First-principles data

Formula & Symmetry & lab value & Method & Volume [Å³ per atom] \\
\hline
titanium manganese antimonide (Ti5MnSb2) & I4/mcm, no. 140 & - & r²SCAN & 17.7 \\
barium yttrium zinc oxide (BaY2ZnO5) & Pnma, no. 62 & volume 13.81 Å³/atom (diffraction) & r²SCAN & 13.8 \\